* HfTaW$_2$Si$_2$ (space group Fmm2), neutral hafnium vacancy (VHf), periodic cell with 36 atoms: r²SCAN+SOC density of states within about 0.4 eV of the Fermi level 0.582 states/eV per atom
* Ba$_2$Pt$_6$SnGe (space group C2/m), neutral germanium on the platinum site (GePt) (site 2 of 2), periodic cell with 30 atoms: PBEsol density of states within about 0.4 eV of the Fermi level 0.407 states/eV per atom
* YScFe$_2$CGe$_2$ (space group Cm): r²SCAN+rVV10 density of states within about 0.4 eV of the Fermi level 0.501 states/eV per atom
* Mg$_3$NbCo$_8$ (space group P3m1), neutral cobalt on the magnesium site (CoMg) (next to 12 Co, 3 Mg and 1 Nb), periodic cell with 36 atoms: r²SCAN+rVV10 density of states within about 0.4 eV of the Fermi level 0.844 states/eV per atom, spin polarisation near the Fermi level -49.75 %, net spin moment of the cell 39.18 μB, largest spin moment on one atom 2.001 μB
* MgLa$_2$Pd$_3$As$_4$ (space group C222): r2SCAN density of states within about 0.4 eV of the Fermi level 0.316 states/eV per atom
* HfNbCS (space group P-6m2): PBEsol density of states within about 0.4 eV of the Fermi level 0.341 states/eV per atom
* Ca$_4$Ir (space group I4$_1$/amd): r²SCAN+SOC density of states within about 0.4 eV of the Fermi level 0.571 states/eV per atom
* Ir$_6$CoGa$_5$ (space group Immm), neutral iridium vacancy (VIr) (8-fold site), periodic cell with 24 atoms: r2SCAN density of states within about 0.4 eV of the Fermi level 0.307 states/eV per atom, spin polarisation near the Fermi level -13.38 %, net spin moment of the cell 4.75 μB, largest spin moment on one atom 2.048 μB
* WNi7 (space group P-6m2), neutral W-on-Ni antisite (site 3 of 3), 24-atom cell: r²SCAN+SOC (remark: doubtful: the average over energy may be far from the value at the Fermi level itself, and can even change the other way) density of states within about 0.4 eV of the Fermi level 1.121 states/eV per atom
* BaPtBiO6 (space group P312), neutral Bi interstitial, 27-atom cell: r²SCAN+D3(BJ)-ATM density of states within about 0.4 eV of the Fermi level 0.002 states/eV per atom
* Ba$_4$Ni$_4$SiGe$_7$ (space group Cm): N12 density of states within about 0.4 eV of the Fermi level 0.614 states/eV per atom
* PuAs (space group Fm$\bar{3}$m): LDA density of states within about 0.4 eV of the Fermi level 3.158 states/eV per atom, spin polarisation near the Fermi level 95.83 %, largest spin moment on one atom 4.597 μB [experiment: ordered moment = 0.67 μB (for Pu)]
* La$_2$AgCu$_3$Al$_4$ (space group P$\bar{4}$m2), gold substitutional on silver (AuAg), 1/4 substitution: OFR2 density of states within about 0.4 eV of the Fermi level 0.626 states/eV per atom
* W$_5$Mo$_3$ (space group Pmm2), neutral interstitial oxygen atom (O$_{\mathrm{i}}$), periodic cell with 32 atoms: PBEsol (remark: doubtful: the cell isn't fully relaxed) density of states within about 0.4 eV of the Fermi level 0.559 states/eV per atom
* TiVFeCo (space group F$\bar{4}$3m): PBEsol density of states within about 0.4 eV of the Fermi level 1.087 states/eV per atom, spin polarisation near the Fermi level 37.88 %, largest spin moment on one atom 1.040 μB
* BaAuSn3 (space group I4mm), Cd substituting for Au, 1 in 5: r2SCAN density of states within about 0.4 eV of the Fermi level 0.302 states/eV per atom
* SrY4Se5 (space group R-3m), Lu substituting for Y (site 2 of 2), 25% Lu: HSE06 density of states within about 0.4 eV of the Fermi level 0.346 states/eV per atom
* Ta4AlGe (space group I422), Bi substituting for Ge, 1 in 4: r²SCAN+SOC density of states within about 0.4 eV of the Fermi level 0.541 states/eV per atom
* Ag$_4$Cu$_3$ (space group R3m), neutral copper vacancy (VCu) (site 1 of 3), periodic cell with 28 atoms: PBEsol density of states within about 0.4 eV of the Fermi level 0.279 states/eV per atom
* Hf$_{11}$CdSi$_8$ (space group I4/m): PBEsol density of states within about 0.4 eV of the Fermi level 0.532 states/eV per atom
* Ti$_8$Si$_4$CdSb$_{11}$ (space group Imm2): r2SCAN density of states within about 0.4 eV of the Fermi level 0.434 states/eV per atom
* Ni$_3$Si$_4$ (space group P$\bar{1}$), neutral silicon vacancy (VSi) (6-fold site), periodic cell with 35 atoms: LDA density of states within about 0.4 eV of the Fermi level 0.374 states/eV per atom
* TaCu$_3$ (space group P4/mmm), neutral copper vacancy (VCu) (13-fold site), periodic cell with 32 atoms: BLYP density of states within about 0.4 eV of the Fermi level 0.606 states/eV per atom
* CrAu3 (space group I4/mmm), neutral Cr vacancy, 32-atom cell: PBEsol density of states within about 0.4 eV of the Fermi level 0.385 states/eV per atom, spin polarisation near the Fermi level 1.59 %, net spin moment of the cell 4.615 μB, largest spin moment on one atom 3.719 μB
* Sc$_5$Si$_3$ (space group P6$_3$/mcm), barium substitutional on scandium (BaSc) (8-fold site), 1/20 substitution: LDA density of states within about 0.4 eV of the Fermi level 0.711 states/eV per atom
* delafossite PdCoO$_2$ (space group R$\bar{3}$m), silicon substitutional on oxygen (SiO), 1/14 substitution: r2SCAN density of states within about 0.4 eV of the Fermi level 0.251 states/eV per atom, spin polarisation near the Fermi level 15.85 %, net spin moment of the cell 2.123 μB, largest spin moment on one atom 0.580 μB
* NiCu5Al4 (space group P3m1), Si substituting for Al (site 1 of 4), 25% Si: PBEsol density of states within about 0.4 eV of the Fermi level 0.468 states/eV per atom, spin polarisation near the Fermi level -9.12 %
* MnAu$_6$Ag$_2$ (space group C2/m): r2SCAN density of states within about 0.4 eV of the Fermi level 0.273 states/eV per atom, spin polarisation near the Fermi level -4.41 %, largest spin moment on one atom 4.215 μB
* Co$_2$Au$_{10}$InSn$_3$ (space group Cm): PBEsol density of states within about 0.4 eV of the Fermi level 0.618 states/eV per atom, spin polarisation near the Fermi level -41.61 %, largest spin moment on one atom 1.289 μB
* Y2IrPdC (space group P4/mmm), neutral Ir vacancy, 40-atom cell: r²SCAN+SOC density of states within about 0.4 eV of the Fermi level 0.391 states/eV per atom
* In$_6$O (space group R$\bar{3}$m), nitrogen substitutional on oxygen (NO), 1/4 substitution: PBEsol density of states within about 0.4 eV of the Fermi level 0.396 states/eV per atom
* TiTaIr$_2$Co$_4$ (space group Pmm2), neutral tantalum on the iridium site (TaIr) (next to 6 Co, 2 Ir, 2 Ta and 2 Ti), periodic cell with 32 atoms: PBEsol density of states within about 0.4 eV of the Fermi level 0.956 states/eV per atom